1. TaNbW2 (P2/m): MACE-MPA-0 (machine-learned potential) B0 288 GPa
2. rhombohedral bismuth selenide (R-3m): GFN1-xTB (tight binding) volume per atom 25.7 Å³/atom [measured: volume 28.38 Å³/atom (diffraction)]
3. Sc4RuZnGa2 (R-3m), ε_[0001] = -2.25%, uniaxial: PET-OMAD-S (machine-learned potential) strain-induced change in total energy 5.277 meV atom⁻¹, axial stress under uniaxial loading (tensile positive) -4.400 GPa
4. InGaAl2P4 (Cm): PBE+D3(BJ) (remark: doubtful: it includes the strain energy of another functional's geometry) formation energy per atom -0.43 eV/atom
5. TaZn2 (Fd-3m), +1% uniaxial strain along [111]: r²SCAN+SOC volume per atom 14.6 Å³/atom
6. AuGaAsCl (I212121): rSCAN electron band mass 0.12 m_0
7. Co4Pd3Ni (Amm2), under biaxial strain of -3% in the (001) plane: WC net spin moment 1.09 μ_B/atom
8. ZrWC2 (P-6m2), under biaxial strain of -1% in the (0001) plane: PBEsol (remark: without LO-TO splitting) top zone-centre optical mode 708 cm^-1
9. NiCu (C2/m): MACE-MPA-0 (machine-learned potential) formation energy per atom 0.03 eV/atom
10. TaNbSiGe (Pmm2), external pressure of 3 GPa: PBEsol density of states N(E) averaged over approximately EF ± 0.2 eV 0.367 states/eV per atom
11. TiSeTe (R3m): rev-vdW-DF2 (remark: doubtful: the gap is so narrow that the bands may be crossed or inverted) calculated lowest direct band-gap energy E_dir 0.418 eV
12. zinc germanium nitride (P3m1), +2.4% [11-20] uniaxial strain, lateral dimensions fixed: PBE strain-induced change in total energy 4.344 meV atom⁻¹, axial stress under uniaxial loading (tensile positive) 5.593 GPa
13. PbSiPAs (R3m): rev-vdW-DF2 ⟨vF⟩ 10.04 10⁵ m/s
14. CsScMo2O8 (P-3m1), +1% uniaxial strain along [1-100], other dimensions held: r2SCAN electron band mass 1.16 m_0
15. beta-chromium phosphate (Cmcm): PBE+U volume per atom 10.9 Å³/atom [measured: CrPO4 (Imma): volume 11.74 Å³/atom (diffraction)]
16. CuInSSe (Cc): SevenNet-0 (machine-learned potential) shear modulus (VRH average) 16.72 GPa, Young's modulus E in the Hill approximation 45.34 GPa
17. Hf3Sn3N8 (P-6), at 10 GPa: HSE06@PBE calculated E_gap 2.03 eV
18. Cd3ZnTe4 (Cmmm): PBEsol ρ 7.247 g cm⁻³, mean nearest-neighbour (NN) spacing 2.828 Å, lattice parameter along the a axis 8.423 Å, b 11.86 Å, unit-cell parameter c 4.190 Å, average first-shell bond length around the Te site 2.923 Å
19. AgNiIn2 (Pmm2), external pressure of 16 GPa: MACE-MPA-0 (machine-learned potential) volume per atom 16.4 Å³/atom
20. HfZrS2Se2, sheet, +2% biaxial strain in its plane: PBEsol E_vac − E_CBM 5.16 eV
21. Mg2ZrGeO6 (R3): PBE formation energy per atom -2.59 eV/atom
22. TiMoN (I-4m2): PBE density of states N(E) averaged over approximately EF ± 0.2 eV 0.566 states/eV per atom
23. YGa2 (P6/mmm), ε_[0001] = +3%, uniaxial: PBEsol density of states N(E) averaged over approximately EF ± 0.2 eV 0.394 states/eV per atom, ⟨vF⟩ 6.576 10⁵ m/s, strain-induced change in total energy 5.177 meV atom⁻¹
24. LaScBr4Cl2 (Pm), ε_[001] = +1.5%, uniaxial: SCAN electron band mass 1.96 m_0
25. SrEu2C18 (P4/mmm): PBE+U maximum local spin moment 6.680 Bohr magnetons
26. InGa2BN4 (P3m1): PET-MAD-S 1.6 (machine-learned potential) volume per atom 11.0 Å³/atom
27. MoAsI (Pnma), external pressure of 6 GPa: PBE+D3(BJ) density of states N(E) averaged over approximately EF ± 0.4 eV 0.527 states/eV per atom
28. Pb4Zr2Sb2O13 (Imm2): PBEsol volume per atom 14.5 Å³/atom
29. PtCuAl (Imma): EAM (force field) (remark: doubtful: it relaxed to a cell whose proportions differ from the given one's by over 8%) B0 126 GPa
30. Ga2SeS (P-3m1): LDA (remark: without LO-TO splitting) top zone-centre optical mode 345 cm^-1 [measured: GaSe0.5S0.5 (alloy, layered hexagonal, P63/mmc): highest zone-centre phonon 340 cm⁻¹ (Raman spectroscopy)]
31. NiAs-type PtPb: PBEsol volume per atom 21.8 Å³/atom [measured: volume 21.49 Å³/atom (diffraction)]
32. Cu2MnSiTe4 (I-42m), external pressure of 4 GPa: PBEsol lattice parameter along the a axis 5.884 Å, unit-cell parameter c 11.42 Å, ρ 6.054 g cm⁻³, mean nearest-neighbour (NN) spacing 2.505 Å, mean Mn-site bond distance (CN = 4) 2.603 Å